Q: What does DFT (PBEsol) give for zinc blende GaBi (110) (space group F-43m) (17.9 Å thick film)?
A: The work function is 4.14 eV.

Q: What does DFT (PBE) give for a (11-20) film of MoC (roughly 7 angstroms thick)?
A: The work function is 4.25 eV.

Q: What does rev-vdW-DF2 give for a sheet of rhombohedral C (space group R-3m) (layer count 1)?
A: The work function is 4.40 eV.
In the lab, C (P63/mmc) shows a work function of 4.8 eV (film, 7 layers, Kelvin probe force microscopy in ultra-high vacuum).

Task: estimate the rev-vdW-DF2 result for a sheet of monoclinic NbMoSe4 (space group Cm) (2-layer).
Answer: work function 5.75 eV

Q: What does DFT (PBE) give for a Nb-on-W substitution (Nb(W)) in a sheet of WSeTe (x_Nb = 25%) (remark: doubtful)?
A: The work function is 4.75 eV.

Q: What does DFT (PBE) give for the (010) surface of PtPdGeSi (space group Pmc21) (12.3 Å film)?
A: The work function is 4.68 eV.

Q: What does DFT-LDA give for tetragonal CoNiSi4 (101) (space group P4/mmm) (9.2 Å thick film)?
A: The work function is 5.15 eV.

Task: estimate the DFT (PBEsol) result for cubic NaPb3 (111) (space group Pm-3m) (14.0 Å thick film).
Answer: work function 3.66 eV

Q: What does optB88-vdW give for the (0001) surface of Ni3Sn (space group P63/mmc) (8.5 Å film)?
A: The work function is 4.73 eV.

Q: What does DFT-LDA give for tetragonal BaCoNiAs2 (100) (space group I-4m2) (8.1 Å thick film) (remark: doubtful)?
A: The work function is 3.82 eV.

Task: estimate the DFT (PBEsol) result for orthorhombic NbPS (001) (space group Immm) (5.9 Å thick film).
Answer: work function 5.03 eV

Task: estimate the DFT (PBE) result for hexagonal Re2N (10-10) (space group P6_3/mmc) (4.9 Å thick film).
Answer: work function 5.08 eV

Q: What does DFT-LDA give for tetragonal SrSnP (100) (space group P4/nmm) (8.6 Å thick film)?
A: The work function is 3.20 eV.

Task: estimate the DFT (PBEsol) result for hexagonal TiCu (11-20) (space group P-6m2) (7.9 Å thick film).
Answer: work function 3.26 eV

Q: What does DFT (PBEsol) give for tetragonal Hf2Au (001) (space group I4/mmm) (5.8 Å thick film)?
A: The work function is 4.00 eV.

Task: estimate the DFT (PBE) result for tetragonal In3AsP2 (110) (space group P4mm) (5.6 Å thick film).
Answer: work function 4.69 eV

Task: estimate the DFT (PBEsol) result for a (111) film of Cu3Ni (~8 Å thick, outermost Cu replaced by Co).
Answer: work function 5.18 eV

Task: estimate the DFT (PBEsol) result for orthorhombic MoGe2 (001) (17.1 Å thick film).
Answer: work function 4.00 eV

Task: estimate the PBE+D4 result for cubic Li3Ag (110) (space group Fm-3m) (6.8 Å thick film).
Answer: work function 3.41 eV

Task: estimate the DFT (PBEsol) result for hexagonal Fe3Sn (0001) (space group P6_3/mmc) (6.4 Å thick film).
Answer: work function 4.69 eV

Task: estimate the WC result for the (010) surface of Co4HfZrSi4 (space group C2/m) (3.7 Å film).
Answer: work function 4.54 eV

Q: What does DFT-LDA give for the (100) surface of FeB-type TiSi (space group Pnma) (6.4 Å film)?
A: The work function is 3.25 eV.

Task: estimate the DFT-LDA result for a sheet of trigonal NbBiCl (space group P3m1) (4-layer).
Answer: work function 4.09 eV

Task: estimate the DFT (PBEsol) result for the (100) surface of PdNiGe2 (space group Pmn21) (3.6 Å film).
Answer: work function 4.85 eV

Task: estimate the revPBE result for the (100) surface of MnP-type NiSi (space group Pnma) (10.4 Å film).
Answer: work function 4.62 eV
In experiments on NiSi (Pnma), the work function is 4.84 eV (approximate value).

Task: estimate the DFT-LDA result for Zr2AlC MAX phase (11-20) (space group P6_3/mmc) (8.2 Å thick film).
Answer: work function 3.19 eV

Task: estimate the r2SCAN+rVV10 result for monoclinic Ta3Ge2Si4 (001) (space group C2) (13.3 Å thick film).
Answer: work function 4.40 eV

Task: estimate the r2SCAN+rVV10 result for orthorhombic PdNiSi2 (110) (space group Pmm2) (6.8 Å thick film).
Answer: work function 4.88 eV

Q: What does DFT (PBE) give for rhombohedral HfZr (10-10) (space group R-3m) (6.3 Å thick film)?
A: The work function is 3.12 eV.

Task: estimate the DFT (PBEsol) result for a (001) film of VC (~8 Å thick, outermost V replaced by Zr).
Answer: work function 4.37 eV

Task: estimate the DFT (PBEsol) result for cubic Ag3Pt (111) (space group Pm-3m) (6.9 Å thick film).
Answer: work function 4.90 eV

Q: What does DFT (PBE) give for hexagonal ZrNbN2 (11-20) (space group P-6m2) (4.6 Å thick film)?
A: The work function is 3.65 eV.